DFT results

r²SCAN+rVV10 run on AgHgOBr (P21/c) finished: energy above competing phases = 24 meV/atom
r2SCAN meta-GGA run on Ce3Cu3Ge2Si (P-62m) finished: largest atomic moment = 0.92 μB, size of the spin polarisation at Fermi level = 79 %
r²SCAN+rVV10 run on Co2Se2ICl (Pmm2) (remark: the magnetic order is undecided) finished: net moment = 0.01 μB/atom
r²SCAN+rVV10 run on Cs2PdH4 (P42/mnm) finished: net moment = 0.00 μB/atom
r2SCAN meta-GGA run on InRhO2(OH)2 (R3m) finished: energy of formation = -1.24 eV/atom
HSE06 hybrid DFT run on palladium(II) chloride (Cm) finished: theoretical band gap = 1.20 eV
r²SCAN+rVV10 run on cubic sodium selenoantimonate finished: density = 4.11 g/cm³, energy above competing phases = -3 meV/atom, cohesive energy = 3.00 eV/atom
DFT (PBE) run on Na2Nb3Se6 (P-62m) finished: volume = 22.6 Å³/atom
r2SCAN meta-GGA run on EuRe2 (Fd-3m) finished: volume = 19.0 Å³/atom
r²SCAN+U run on Ba2CoTaO6 (Fm-3m), non-spin-polarized finished: volume = 12.6 Å³/atom
DD-r²SCANH with spin-orbit coupling run on Na2PdH4 (P4/mmm) finished: excess of the least direct gap over the band gap by DD-r2SCANH = 0.48 eV
HSE06 hybrid DFT run on cesium tungstate (C2/m) finished: energy of formation = -2.20 eV/atom
r2SCAN meta-GGA run on Ag2SnTe3 (Imm2) finished: density = 5.91 g/cm³, energy above competing phases = -3 meV/atom, cohesive energy = 2.79 eV/atom, states at Fermi level = 0.087 per eV per atom
r²SCAN+U run on La2CoRhO6 (C2/m) finished: density = 7.21 g/cm³, energy above competing phases = -1 meV/atom, states at Fermi level = 0.07 per eV per atom
r2SCAN meta-GGA run on B8 magnesium telluride finished: density = 4.79 g/cm³, cohesive energy = 2.99 eV/atom; vs expt.: MgTe (phase not stated): cohesive energy 2.86 eV per atom (heats of formation); MgTe (wurtzite, P63mc): density 3.85 g/cm³
r2SCAN meta-GGA run on beryllium sulfate (Pc) finished: volume = 11.5 Å³/atom; vs expt.: BeSO4 (I-4): volume 11.59 Å³/atom (diffraction)
r2SCAN meta-GGA run on aluminum sulfide (Cc) finished: net moment = 0.00 μB/atom
r2SCAN meta-GGA run on Li2ZnO2 (Pm) finished: volume = 11.5 Å³/atom
r2SCAN meta-GGA run on RbCeSe4 (P4/nbm) finished: volume = 30.0 Å³/atom
PBE0 run on Ba5Pb11F32 (Pm) finished: energy of formation = -2.91 eV/atom
HSE06 with spin-orbit coupling run on Li3La3Sb4 (I-43d) finished: theoretical band gap = 0.43 eV
r²SCAN+rVV10 run on HfS2 (P63mc) finished: theoretical excess of a free layer's least direct gap over its band gap = 0.77 eV, depth of a free layer's highest filled level below the vacuum's = 6.71 eV, step in the vacuum level across a free layer = 0.00 eV, theoretical excess of a free layer's band gap over the crystal's = 0.21 eV, net moment of a free layer = 0 μB per nm²
derived from r²SCAN and from the RPA on formation and cohesion (on PBE's orbitals) run on Li3N-type sodium nitride finished: correction by the RPA to the formation energy = 0.00 eV per atom
r2SCAN meta-GGA run on KBaBi2O6 (Fm-3m) finished: volume = 15.6 Å³/atom
r2SCAN meta-GGA run on Y3MgH4 (P-43m) finished: volume = 17.4 Å³/atom
r2SCAN meta-GGA run on Cs3AgSe2 (Ibam) finished: theoretical least direct gap = 1.90 eV
r²SCAN+rVV10 run on YFeO3 (P63/mmc) finished: theoretical least direct gap = 1.29 eV; vs expt.: YFeO3 (Pnma): band gap 2.58 eV
PBE+U run on NiAuF6 (R-3) finished: volume = 13.8 Å³/atom
r2SCAN meta-GGA run on Mn2CoNiSb2 (P-4m2) finished: density = 7.76 g/cm³, energy above competing phases = 25 meV/atom, cohesive energy = 3.75 eV/atom, states at Fermi level = 0.43 per eV per atom
DFT (PBE) run on Pu3Ru (Pnma) finished: energy of formation = 0.01 eV/atom
r2SCAN meta-GGA run on K3Ru2O8 (R-3m) (remark: the magnetic order is undecided) finished: net moment = 0.23 μB/atom
r²SCAN+U run on KMnO2 (Pmc21) finished: volume = 13.8 Å³/atom